Simulation summary

Zr4N5 in I4/m, +0.8% biaxial strain in the (001) plane | r²SCAN | cell parameter a: 7.321 Å | cell length c: 4.433 Å | density: 6.079 g/cm³ | mean nearest-neighbour distance: 2.190 Å | d_min(N–first shell): 2.185 Å | distance from N to its farthest first-shell neighbor: 2.450 Å
shandite-type Ni3In2Se2 | r²SCAN | cell parameter a: 5.422 Å | cell length c: 14.16 Å | density: 7.787 g/cm³ | mean nearest-neighbour distance: 2.412 Å; vs experimental value: a = 5.414, c = 14.202 Å (293 K, X-ray diffraction)